Calculated properties

Calculations on ordered Mg0.5Zn0.5 (P63/mmc, #194) (ε_[0001] = -1.2%, uniaxial) with MACE-MPA-0 (machine-learned potential) yield an atomic volume of 18 Å³/atom.

With DFT (PBEsol), we obtain for Co2PdNiGe4 (Pm) (+1.5% biaxial strain in the (001) plane) an out-of-plane strain normal to (001) of -1.649 %.

Calculations on B2NP (P3m1, #156) (under 6 GPa pressure) with PBE+D3 yield a N(E) within ~0.4 eV of EF of 0.226 states/eV per atom.

With DFT (PBE), we obtain for ordered LiCaP0.5As0.5 (Pmm2, #25) (remark: doubtful: the gap is so narrow that the bands may be inverted) a harmonic mean of the directional hole effective masses of 0.684 mₑ.

Calculations on Ga2SiTe (P3m1, #156) (ε_biax = +2% in the (0001) plane) with DFT (LDA) yield a strain energy of 8.757 meV per atom and a mean in-plane normal stress in the tension-positive convention of 2.658 GPa.

With DFT (PBE), we obtain for NbCr2ZrP4 (Pm, #6) (under 6 GPa pressure) a N(E) within ~0.2 eV of EF of 0.488 states/eV per atom, a spin polarization near the Fermi level of 14.56 % and a largest on-site spin moment of 2.695 Bohr magnetons.

Calculations on Ruddlesden-Popper Ba2SnO4 (I4/mmm) with PET-OMat-S (machine-learned potential) yield an atomic volume of 17 Å³/atom. In experiments on it, the volume is 16.17 Å³/atom (diffraction).

Calculations on ordered Zr0.5Ti0.5Sn (Pmn21, #31) ((010) in-plane biaxial strain of -2.25%, no out-of-plane cell relaxation) with DFT (PBEsol) (remark: doubtful) yield a N(E) within ~0.2 eV of EF of 0.351 states/eV per atom.

With r²SCAN+rVV10, we obtain for Y3BiO4Se2 (Amm2, #38) (ε_biax = -1% in the (010) plane) an atomic volume of 17 Å³/atom.

With rev-vdW-DF2, we obtain for TaWN2 (Pmm2, #25) (ε_biax = -1.5% in the (100) plane) a computed bandgap energy of 0.0 eV.

With DFT (PBEsol), we obtain for RuNiAl4 (R-3m, #166) a N(E) within ~0.2 eV of EF of 0.546 states/eV per atom.

With DFT (PBEsol), we obtain for LiSbS2 (R-3m, #166) a formation enthalpy of -0.7 eV per atom.

With DFT (PBEsol), we obtain for YTlS2 (P63/mmc, #194) a total (electronic + ionic) dielectric constant of 22.

Calculations on copper(II) selenide (P4/nmm, #129) with PET-OMat-S (machine-learned potential) (remark: doubtful: it includes the strain energy of another functional's geometry) yield a formation enthalpy of -0.1 eV per atom. In the lab, CuSe (P63/mmc) shows a formation enthalpy of -39.5 kJ/mol (298 K).

Calculations on cubic cesium tin bromide (ε_biax = -0.5% in the (110) plane) with DFT (r2SCAN) (remark: doubtful: the result may have an error that comes from the set-up or the analysis) yield a CBM effective mass of 0.13 mₑ.

Calculations on TiMoSi2 (Pmc21, #26) with PET-MAD-S 1.6 (machine-learned potential) yield a Hill shear modulus of 100.9 GPa and a Hill-averaged Young's modulus of 255.4 GPa.

Calculations on lead titanate (Amm2, #38) (with the lattice vectors of PbZrO3) with DFT (PBE) yield a computed lowest direct bandgap of 2.871 eV.

Calculations on Fe6Co6PtNi (P4mm) (+0.5% biaxial strain in the (100) plane) with DFT (PBE) yield an atomic volume of 12 Å³/atom.

Calculations on an ultrathin sheet of ReWTe3S with DFT (r2SCAN) yield a WF of 4.7 eV.

Calculations on LaW2MnO8 (P-1) with PBE+U yield a magnetization M of 0.3 Bohr magnetons per atom.

With DFT (PBE), we obtain for Co2Cu2As (P2, #3) a magnetization M of 0.0 Bohr magnetons per atom.

With DFT (r2SCAN), we obtain for NbZrCN (P4/mmm) (at 12 GPa) a DOS at the Fermi level of 0.323 states/eV per atom and an average Fermi velocity of 8.487 10⁵ m/s.

Calculations on NiCu2Zn (P4/mmm, #123) (ε_biax = -0.8% in the (001) plane) with DFT (PBEsol) yield a unit cell dimension a of 3.513 angstrom, a lattice parameter c of 3.682 angstrom, a ρ of 9.181 g/cm^3, an average distance from each atom to its closest neighbor of 2.484 angstrom, a shortest Ni–X distance (X in the first shell) of 2.484 angstrom and a distance from Ni to its farthest first-shell neighbor of 2.544 angstrom. In the lab, unstrained NiCu2Zn (P4/mmm) shows a = 3.635, c = 3.635 Å (diffraction).

Calculations on tetragonal WSi2 (I4/mmm) (-3.6% uniaxial strain along [001], other dimensions held) with PET-MAD-S 1.6 (machine-learned potential) yield a frequency of the lowest Γ-point optical mode (negative values denote imaginary frequencies) of 280.4 1/cm.